DFT results

CuHg2GaSe4 in I-42m / DFT-PBEsol / E_form: -0.32 eV/atom
Sb2TeI in R-3m / DFT-HSE06 / calculated bandgap energy: 0.50 eV
Y3In5S12 in P21/m / a fit to the RPA's screening (on r²SCAN's bands) / screening parameter μ: 1.27 Å⁻¹
Cs2SnS3 in C2/m / r²SCAN+rVV10 / modulus of rigidity: 6 GPa / modulus of elasticity: 15 GPa
MgCd2Te3 in Cc / r²SCAN+rVV10 / surface area fraction of the dominant form on the equilibrium crystal shape: 33 % / particle sphericity from the Wulff construction: 0.90
ZnRu2O6 in P321 / DFT-r2SCAN / volumetric mass density: 6.58 g/cc / formation energy with respect to competing phases: 45 meV atom⁻¹ / cohesive energy per atom: 4.61 eV/atom / DOS at the Fermi level: 0.10 per eV per atom
CoGe15Te8Se8 in P1 / DFT-HSE06 / calculated bandgap energy: 0.87 eV
MgIn16Ge7Te32 in I-4, (1 1 0) facet / DFT-r2SCAN / specific surface energy: 0.26 J m-2
Ti8Hg4CN3 in P-3m1, (10-11) surface / DFT-r2SCAN / specific surface energy: 1.78 J m-2
V5Ga2C3 in R-3m, (01-12) facet / DFT-PBEsol / specific surface energy: 2.24 J m-2
Zn2SnSiAs4 in I-4 / DFT-HSE06 / magnetic moment: 0.00 Bohr magnetons per atom
RuTeSe in P2_13, (1 1 0) facet / r²SCAN+rVV10 / specific surface energy: 1.46 J m-2
VMo4Si3 in I4/mcm, (2 1 1) facet / DFT-r2SCAN / electron work function: 4.55 eV
LiSr2Ge3 in Fmmm / DFT-r2SCAN / modulus of rigidity: 35 GPa / modulus of elasticity: 83 GPa
ScCd5 in Cmmm / DFT-r2SCAN / E_form: -0.16 eV/atom
Hg8Cd7PdO16 in C2/m / DFT-PBEsol / volumetric mass density: 9.22 g/cc / formation energy with respect to competing phases: 35 meV atom⁻¹ / DOS at the Fermi level: 0.11 per eV per atom
CaPd4P3 in P4/mmm, (112) surface / the study of adsorption in HSE06 (starting from r²SCAN's structures) / HSE06 adsorption energy of O: 0.27 eV
NdTe3 in Cmcm / DFT-r2SCAN (remark: 4f moments left out) / magnetic moment: 0.00 Bohr magnetons per atom
Cu2ZrSn in P6_3/mmc, interstitial He (He_i) / DFT-r2SCAN / He binding energy (one added atom): -2.73 eV / ΔV on adding one He atom: 7.5 Å^3 / net cell magnetic moment change ΔM for one added He atom: 0.00 μB
ScHf2N2 in Immm, isolated Pr impurity / DFT-r2SCAN / enthalpy of solution of Pr: 1.02 eV / solution energy of Pr at the solubility limit: 1.02 eV / V(cell with one Pr solute) − V(pristine cell): 10.5 Å^3
Ni2PdP in Cmcm, (1 1 2) facet, no spin / DFT-r2SCAN / specific surface energy: 1.60 J m-2
RbYTe2 in R-3m / r²SCAN+rVV10 / E_form: -1.66 eV/atom
rock-salt TiC, (1 0 0) facet / DFT-PBEsol / electron work function: 4.64 eV; vs experiment: work function = 4.1 eV (rocksalt, (100) face)
NaTlBaO3 in C2/c / DFT-r2SCAN / elongation of the crystal's equilibrium form: 1.127 / equilibrium crystal shape (ECS) flatness: 1.13 / surface area fraction of the dominant form on the equilibrium crystal shape: 34 % / average surface energy of the equilibrium crystal shape: 0.62 J m-2 / formation energy at a particle size of 5 nm: -1.654 eV/atom / particle sphericity from the Wulff construction: 0.92
KCu2VSe4 in Ama2 / DFT-r2SCAN / E_form: -0.82 eV/atom
HfNiBi in Pmma / r²SCAN+rVV10 / E_form: -0.40 eV/atom
TaV2 in I4/mmm / DFT-r2SCAN / E_form: -0.01 eV/atom
Sr3In2P4 in Pnnm, (0 3 1) facet / DFT-r2SCAN / specific surface energy: 0.70 J m-2
Ra5Ga6O14 in Cmc21, (110) surface / DFT-r2SCAN / specific surface energy: 0.69 J m-2
In4AsTe3 in I4/mmm, face: (1 1 2) / r²SCAN+rVV10 / average surface energy of the equilibrium crystal shape: 0.43 J m-2 / surface area fraction of the dominant form on the equilibrium crystal shape: 49 % / equilibrium crystal shape (ECS) flatness: 1 / elongation of the crystal's equilibrium form: 1.08 / particle sphericity from the Wulff construction: 0.91 / formation energy at a particle size of 5 nm: -0.230 eV/atom
Mg2Zr in I4/mmm, no spin / DFT-r2SCAN / E_form: 0.01 eV/atom
Zr2Ni2In in P4/mbm / DFT-r2SCAN / calculated bandgap energy: 0.00 eV